DFT results

| crystal | space group | system | method | remark | result | expt. |
|---|---|---|---|---|---|---|
| NaCl-type PaN | - | - | Eliashberg theory (on r2SCAN's linear response, with PBEsol's spin-orbit correction) | - | r2SCAN electronic specific heat coefficient γ, including any spin-orbit correction 2.85 mJ/(mol K²); anisotropic Eliashberg Tc (r2SCAN, with any spin-orbit correction) 0.0 K; total EPC strength 0.11; Tc (isotropic Migdal–Eliashberg) 0.0 K; λ⟨ω²⟩ (r2SCAN, with any SOC correction) 106 meV²; r2SCAN logarithmically averaged phonon energy ħω_log, with the spin-orbit coupling correction if any 22.9 meV | - |
| Ca₅Si₇ | P6̄2m, #189 | - | vdW-DF-cx | - | formation enthalpy -0.50 eV per atom | - |
| Fe₃O₄ | Cmcm, #63 | - | r2SCAN+U | - | density 5.56 g/cm^3; E_hull (compound itself excluded from the hull) 91 meV atom⁻¹ | Fe3O4 (inverse spinel, Fd-3m): density = 5.2 g/cm³ |
| CuMg₁₄ZnO₁₆ | Pmmm, #47 | - | r2SCAN+U | - | magnetic moment per atom 0.00 μ_B/atom | - |
| Tl₃AsS₃ | R3m, #160 | - | r2SCAN+rVV10 | - | magnetic moment per atom 0.00 μ_B/atom | - |
| Zn₃BeSe₄ | P4̄3m, #215 | temperature: 300, grain: 20, mass of: Be, mass: 65.4 | Boltzmann equation in r2SCAN, with Be's mass set to 65.4 | - | wave-like tunneling fraction of the lattice thermal conductivity at 300 K from the Boltzmann transport equation in r2SCAN with the mass of one element altered 1.32 %; four-phonon scattering fraction for heat-carrying modes at 300 K from the Boltzmann transport equation with r2SCAN and an altered atomic mass for one element 12.5 %; phonon MFP at 50% κL accumulation at 300 K from the r2SCAN BTE with the atomic mass of one element modified 108.3 nm; lattice thermal conductivity along the a axis at 300 K from the Boltzmann transport equation in r2SCAN with the atomic mass of one element changed 15.40 W/(m K); b-direction κph at 300 K from the Peierls–Boltzmann equation at the r²SCAN level, with one element assigned a different atomic mass 15.40 W/(m K); κL along c at 300 K (r2SCAN BTE, mass of one atomic species changed) 15.40 W/(m K) | - |
| V2GaC | P63/mmc | - | r2SCAN meta-GGA | - | density 6.48 g/cm^3; E_hull (compound itself excluded from the hull) -59 meV atom⁻¹; cohesive energy per atom 5.54 eV per atom; DOS at EF 0.58 per eV per atom | density = 6.39 g/cm³ (theoretical density from lattice parameters) |
| SrMg₂Zn₄ | Immm, #71 | - | r2SCAN meta-GGA | - | magnetic moment per atom 0.00 μ_B/atom | - |
| PbNi(BO3)2 | R-3 | - | r2SCAN+U | without LO-TO splitting | ω_max(Γ) 1232 cm^-1 | - |
| ScHf | Pmma, #51 | spin-orbit: if heavy | the Boltzmann equation for a metal (on r2SCAN's electron-phonon coupling, with PBEsol's spin-orbit correction) | - | phonon-limited electrical resistivity at 300 K (r2SCAN, including any spin-orbit correction) 81.14 μΩ·cm; electrical resistivity due to phonon scattering at 300 K in the direction of highest conductivity (r²SCAN plus any spin-orbit coupling correction) 76.72 μΩ·cm; ρ_max/ρ_min over directions (r2SCAN, SOC-corrected where applicable) 1.17; electron λ_mfp (300 K, r2SCAN, any SOC correction applied) 2.4 nm; τ_Drude (300 K, r2SCAN, SOC-corrected where applicable) 7.7 fs; r2SCAN resistivity of a square wire of width 8 nm at 300 K, including any spin-orbit correction 93.8 μΩ·cm | - |
| Mn₄FeGe₃(101̄2) surface | P3̄1m, #162 | - | r2SCAN meta-GGA | - | E_surf 1.28 J m-2 | - |
| RaPtS₂ | Cmcm, #63 | - | r2SCAN+U | - | mean atomic volume 27.5 A^3/atom | - |
| Zn3Zr2O7 | Cmc21 | - | an optimally tuned hybrid with spin-orbit coupling | - | calculated energy band gap 5.06 eV | - |
| wurtzite MgS | - | - | DFT (PBEsol) | - | magnetic moment per atom 0.00 μ_B/atom | - |
| ZrRh₆Zn | P4/mmm, #123 | - | r2SCAN, from the Fermi surface | - | ⟨ωp⟩ 4.87 eV | - |
| HgTi₃N₂ | P6₃/mmc, #194 | - | r2SCAN meta-GGA | - | spectral width of the hyperbolic region 0.00 eV; chroma 3; L* 79; red–green coordinate a* 2; b* 2; lowest plasma energy ħω_p over all polarisations 2.24 eV | - |
| Sr₈PtN₄ | R3̄m, #166 | - | r2SCAN+rVV10 | - | density 4.44 g/cm^3; E_hull (compound itself excluded from the hull) 19 meV atom⁻¹; cohesive energy per atom 3.87 eV per atom; DOS at EF 0.13 per eV per atom | - |
| Ta₃C₂ | P3̄m1, #164 | - | r2SCAN meta-GGA | - | magnetic moment per atom 0.00 μ_B/atom | - |
| Mg₃ZnO₄ | Pmn2₁, #31 | - | r2SCAN meta-GGA | - | modulus of elasticity in shear 48 GPa; Young's modulus (Y) 128 GPa | - |
| TlAg₆F₁₂ | R3̄, #148 | - | r2SCAN meta-GGA | - | magnetic moment per atom 0.16 μ_B/atom | - |
| LaPd8Cu4 | I4/mmm | (310) surface | r2SCAN meta-GGA | - | E_surf 1.60 J m-2 | - |
| PbSiTeO6 | P312 | temperature: 300, mass of: Pb, mass: 87.6 | Boltzmann equation in r2SCAN, with Pb's mass set to 87.6 | - | r2SCAN Boltzmann-transport lattice thermal conductivity κ_lat at 300 K, averaged over x, y and z, with the mass of one element artificially changed 6.98 W/(m K); largest eigenvalue of κ_lat (r2SCAN, phonon BTE, T = 300 K, one element's mass altered) 8.61 W/(m K); lowest directional κL at 300 K (r2SCAN, phonon BTE, mass of one element altered) 3.73 W/(m K); lattice thermal conductivity anisotropy κ_max/κ_min at 300 K with one element's mass changed (BTE, r2SCAN) 2.31; isotopically pure average lattice thermal conductivity at 300 K (r2SCAN, BTE, one element's mass changed) 7.03 W/(m K); average phonon linewidth-to-frequency ratio at 300 K from the r2SCAN Boltzmann transport equation with the mass of one element modified 1.25 % | - |
| Mn₅Co₃ | Cmmm, #65 | - | phonons alone in PBEsol, with the spins held in order, at 300 K | relaxed again to a volume 9% smaller than its try's | electron mean free path due to electron-phonon scattering at 300 K 15.3 nm; resistivity due to electron-phonon scattering at 300 K 16.76 μΩ·cm | - |
| GeTe | Pnma, #62 | - | r2SCAN+D4 with the gap of HSE06 | the shortest wavelength that was tried | shortest anomalous-dispersion wavelength λ_min of a waveguide 2156 nm | - |
| CdGaON | Pca2₁, #29 | - | HSE06 hybrid DFT | - | calculated energy band gap 1.67 eV | - |
| MgBe₂Te₃ | Cc, #9 | - | r2SCAN's bands fitted to HSE06's (with spin-orbit coupling) | - | Eg used (HSE06+SOC) 2.47 eV | - |
| hafnon (HfSiO₄) | - | - | r2SCAN+rVV10 | - | modulus of elasticity in shear 116 GPa; Young's modulus (Y) 299 GPa | Young's modulus = 297 GPa (powder, nanoindentation) |
| FeTa₃S₆ | P6₃22, #182 | gap: HSE06, wavelength: 365, period: 100, width: 30, height: 150 | Meep, on r2SCAN | - | wire-grid polarizer extinction ratio at 365 nm 25.3 dB; transmittance of the wire-grid polariser at a wavelength of 365 nm 67 % | - |
| Ti2VO4 | Fdd2 | - | Boltzmann equation in r2SCAN+U | without scattering by spins | ratio of κph along the most conductive direction to that along the least conductive (300 K, Boltzmann equation, r²SCAN+U) 1.53; lattice thermal conductivity along the least conductive direction at 300 K (BTE, r2SCAN+U) 8.41 W/(m K); average lattice thermal conductivity at 300 K (r2SCAN+U) 10.3 W/(m K) | - |
| GaSn2Bi | I-42d | - | r2SCAN, with independent particles | - | thin-film extinction coefficient (k) at λ = 248 nm 2.73; real part of the film's complex refractive index at 248 nm 1.24 | - |
| Sr2Ag2NiO2Se2 | I4/mmm | temperature: 300 | HSE06 hybrid DFT | - | fraction of the scattering of heat-carrying phonons arising from four-phonon (4ph) processes in an HSE06 Boltzmann transport calculation at 300 K 22.3 %; phonon MFP at 50% of cumulative κL at 300 K from the HSE06 Boltzmann transport equation 1.9 nm | - |
| Mg₂CdZn₂Se₅ | I4̄m2, #119 | - | r2SCAN meta-GGA | - | formation enthalpy -1.07 eV per atom | - |